Calculated properties

[LDA] Sb2CrO2S3 (I4/mmm) (remark: doubtful: it includes the strain energy of another functional's geometry): E_form = -0.8 eV per atom
[GGA-PBEsol] Mg2PtPd (P4/mmm) (remark: without LO-TO splitting): highest optical phonon frequency at Γ = 321 cm-1
[PET-OMAD-S+D3(BJ) (machine-learned potential)] CuAu-type CuGaSe2: E_form = -0.4 eV per atom; vs observed: CuGaSe2 (I-42d): formation enthalpy -316.6 kJ/mol
[GGA-PBEsol] LaScSe2 (R3m): electronic density of states near the Fermi level (within about 0.2 eV) = 0.424 states/eV per atom, Fermi-surface average of vF = 3.314 10⁵ m/s, shear modulus (VRH average) = 43.87 GPa, VRH Young's modulus = 111.3 GPa, elastic constant C11 = 119.9 GPa, elastic constant C12 = 44.86 GPa
[r²SCAN] rock-salt TiC (Fm-3m), +1% uniaxial strain along [111]: volume per atom = 10 Å^3/atom; vs observed: unstrained TiC (Fm-3m): volume 10.13 Å³/atom (diffraction)
[vdW-DF3-opt2] hcp Ru (P63/mmc): volume per atom = 14 Å^3/atom; vs observed: volume 13.55 Å³/atom (diffraction)
[GGA-PBEsol] TlBiS2 (R-3m), at 0.5 GPa: volume per atom = 26 Å^3/atom; vs observed: TlBiS2 (R-3m) at ambient pressure: volume 26.59 Å³/atom (295 K, diffraction)
[MACE-MPA-0 (machine-learned potential)] RuMo3C2N2 (P-3m1): volume per atom = 10 Å^3/atom
[rSCAN] Na2AuCl (Fm-3m): calculated Eg = 1.9 eV
[GGA-PBEsol] ordered NaBeAs0.5P0.5 (Imma): volume per atom = 16 Å^3/atom
[HSE06] Na2Ga2O2SSe (Pm), -2% biaxial strain parallel to (001): calculated direct band gap = 3.550 eV
[GGA-PBEsol] SrMgAl4 (Cmmm): volume per atom = 22 Å^3/atom